Calculated properties

WC gives a (100) slab of LaRh2As2 (P4/nmm) (8.7 Å film) a calculated band gap of 0.00 eV. Experimentally, bulk LaRh2As2 (tetragonal CaBe2Ge2-type, P4/nmm) has a band gap of 0 eV (metallic, no gap).
WC predicts that a sheet of AlN has a calculated band gap of 2.97 eV.
GLLB-SC predicts that a 2D form of As2Sb2SeTe2S3 has a calculated band gap of 0.41 eV.
HSE06@PBE gives the (11-20) surface of CdZnTe2 (R3m) (9.0 Å film) a calculated band gap of 2.20 eV.
DFT-HSE06 predicts that a (111) slab of Sr2FeH6 (Fm-3m) (8.6 Å film) (remark: doubtful) has a calculated band gap of 2.74 eV.
DFT-r2SCAN gives a slab cut parallel to the (10-10) plane of Ag3In (about 8 Å thick) a calculated band gap of 0.00 eV.
WC predicts that a (010) slab of beta-zirconium monosilicide (Cmcm) (10.0 Å film) has a calculated band gap of 0.00 eV. In experiments on bulk ZrSi (phase not stated), the band gap is 0 eV (metallic, no gap).
PBE+D3(BJ) predicts that Nb4SiTe4 (Pbam) has a calculated band gap of 0.00 eV.
DFT (LDA) predicts that a (001) slab of titanium dioxide-B (12.5 Å film) has a calculated band gap of 2.42 eV. Measurements on TiO2 (TiO2 (B), C2/m) find a band gap of 3.0 eV (n-type).
PBE0@PBE predicts that a (11-20) slab of Al2AsSb (P3m1) (6.3 Å film) has a calculated band gap of 1.77 eV.
PBE0@PBE predicts that Ag4IBr3 (Pm-3m) has a calculated band gap of 2.38 eV. Measurements on AgBr0.75I0.25 (alloy, Fm-3m) find a band gap of 2.45 eV (4.2 K, analysis of the indirect optical absorption edge).
DFT-HSE06 predicts that ScGaAl2P4 (P1) has a calculated band gap of 2.34 eV.
DFT-HSE06 predicts that the (10-11) surface of BeF2 (P6222) (10.0 Å film) has a calculated band gap of 8.44 eV.
DFT-PBE gives VTiGe2 (Immm) a calculated band gap of 0.00 eV.
DFT-HSE06 gives PtPdTe4 (P2_1/c) a calculated band gap of 0.00 eV.
PBE0@PBE predicts that Mg3Cd3SeS5 (P31m) has a calculated band gap of 3.34 eV.
DFT-HSE06 gives In3Ga2As3Sb2 (R3m) a calculated band gap of 0.00 eV.
DFT-PBEsol gives a (100) slab of beta-silver selenide (4.5 Å film) a calculated band gap of 1.25 eV. In the lab, bulk Ag2Se (P212121) shows a band gap of 0.08 eV (293 K).
DFT-PBE gives a (110) slab of MgCdSe2 (I-42d) (4.2 Å film) a calculated band gap of 2.65 eV.
DFT (LDA) gives a 2D form of Janus SnSSe (4 layers) a calculated band gap of 0.49 eV. When SnSSe (alloy, P-3m1) is measured, the band gap is 1.59 eV (nanostructure, diffuse reflectance).
PBE+rVV10L predicts that a 2D form of Al2SeS (R3m) (2 layers) has a calculated band gap of 1.68 eV.
DFT-PBE predicts that the (100) surface of Cr3GeN (P-421m) (10.6 Å film) (remark: doubtful) has a calculated band gap of 0.00 eV.
optB88-vdW predicts that a (11-20) slab of CuPt-ordered Ga2AsSb (6.4 Å film) has a calculated band gap of 0.23 eV. In the lab, bulk GaAs0.5Sb0.5 (alloy, F-43m) shows a band gap of 0.81 eV.
HSE06@PBE predicts that a sheet of SnGeSSe3 (Cm) (2 layers) has a calculated band gap of 0.89 eV.